Calculated properties

We ran HSE06 on WPd3 (Pm-3n, No. 223) and found that its volume is 15.0 A^3/atom.

When RuAgCo (P3m1, No. 156) is calculated with PET-OMat-S (machine-learned potential), the volume is 14.3 A^3/atom.

When ordered Ga0.75Al0.25P0.25As0.75 (P3m1, No. 156) is calculated with HSE06 (remark: doubtful: it includes the strain energy of another functional's geometry), the E_form is -0.51 eV atom⁻¹.

We ran r2SCAN+D3(BJ) on C10H6In2F4N4 (C2/m, No. 12) and found that its calculated smallest valence-to-conduction band gap at the same k-point is 3.515 eV.

We ran r2SCAN on TiNiGe half-Heusler (under uniaxial strain of +1.6% in the [111] direction) and found that its volume is 14.9 A^3/atom.

When Mn4Fe2PbSi (P-4m2, No. 115) is calculated with SevenNet-l3i5 (machine-learned potential) (remark: doubtful: it relaxed to a cell whose proportions differ from the given one's by over 8%), the polycrystalline shear modulus in the Voigt-Reuss-Hill approximation is 53.63 GPa, the modulus of elasticity (Hill average) is 144.0 GPa, the c11 is 224.5 GPa, the c12 is 114.9 GPa, the c13 is 129.8 GPa and the c33 is 176.5 GPa.

When IrMn3Ag2 (Pm, No. 6) (ε_biax = -3% in the (001) plane) is calculated with HSE06, the calculated band-gap energy is 0.00 eV.

We ran r2SCAN on Sr2OTe (P4/nmm, No. 129) and found that its calculated smallest valence-to-conduction band gap at the same k-point is 2.376 eV.

We ran MS-PBEl on AlGa5N5As (P3m1, No. 156) (under 6 GPa pressure) (remark: doubtful: the k-mesh, or the interpolation on it, may be too coarse) and found that its electronic DOS in a window of about ±0.4 eV centered on the Fermi energy is 0.098 states/eV per atom.

We ran BEEF-vdW on Ti3MoPd2 (P-3m1, No. 164) (under 4 GPa pressure) and found that its electronic DOS in a window of about ±0.4 eV centered on the Fermi energy is 1.028 states/eV per atom.

We ran r2SCAN+D3(BJ) on TiPtTe4 (P2/m, No. 10) and found that its volume is 26.8 A^3/atom.

We ran PBEsol+SOC on Cs2LiVI6 (P-3m1, No. 164) and found that its net magnetization is 0.20 μB per atom.

When TiRu2RhAl2 (P4mm, No. 99) is calculated with PET-OMat-S (machine-learned potential), the polycrystalline shear modulus in the Voigt-Reuss-Hill approximation is 99.91 GPa, the modulus of elasticity (Hill average) is 255.8 GPa, the c11 is 334.2 GPa, the c12 is 129.1 GPa, the c13 is 117.6 GPa and the c33 is 349.1 GPa.

We ran SCAN on Mg2Al2CdS6 (C2/m) and found that its calculated band-gap energy is 2.27 eV.

In the lab, NiMn (Pm-3m) shows a volume of 13.23 Å³/atom (diffraction). When B2 NiMn (Pm-3m) is calculated with LDA, the volume is 11.3 A^3/atom.

When BaCr2O5 (Pmmn, No. 59) (under uniaxial strain of +1.5% in the [001] direction) is calculated with HISS, the calculated band-gap energy is 3.89 eV.

When Li2HgGeS3Se (Cm, No. 8) is calculated with AM05, the volume is 22.2 A^3/atom.

When Rh2CoPtAl4 (R-3m, No. 166) (ε_biax = +2% in the (0001) plane) is calculated with LDA, the electronic DOS in a window of about ±0.2 eV centered on the Fermi energy is 0.603 states/eV per atom, the spin polarization near the Fermi level is 9.84 % and the maximum local spin moment is 0.494 μB.

When La3Te4 (R-3m, No. 166) is calculated with optB88-vdW, the electronic DOS in a window of about ±0.2 eV centered on the Fermi energy is 0.400 states/eV per atom.

We ran PET-MAD-S 1.6 (machine-learned potential) on ordered SnS0.4Se0.2Te0.4 (I4mm, No. 107) (remark: without LO-TO splitting) and found that its highest optical phonon frequency at Γ is 226 cm-1.

When Fe4N3 (I4/mmm, No. 139) ((110)-layered antiferromagnetic order) is calculated with r2SCAN, the electronic DOS in a window of about ±0.4 eV centered on the Fermi energy is 0.899 states/eV per atom, the spin polarization near the Fermi level is 13.63 % and the maximum local spin moment is 2.382 μB.

We ran r2SCAN on NbWGe2Si2 (C2/m, No. 12) (ε_biax = +0.8% in the (001) plane) and found that its unit-cell edge length a is 8.836 angstrom, its unit cell dimension b is 3.326 angstrom, its unit cell dimension c is 6.585 angstrom, its density is 8.850 g/cc, its mean nearest-neighbour distance is 2.677 angstrom and its shortest center-to-vertex distance in the Nb coordination polyhedron is 2.728 angstrom.

When Fe13Ge3 (Pm-3m, No. 221) (under uniaxial strain of +1.5% in the [111] direction) is calculated with HSE06, the electronic DOS in a window of about ±0.4 eV centered on the Fermi energy is 0.323 states/eV per atom, the spin polarization near the Fermi level is -27.99 % and the maximum local spin moment is 3.131 μB.

When Ti2Si2O7 (C2/m, No. 12) (under uniaxial strain of +2.25% in the [010] direction) is calculated with r2SCAN (remark: doubtful: it relaxed to a cell whose proportions differ from the given one's by over 8%), the volume is 11.1 A^3/atom.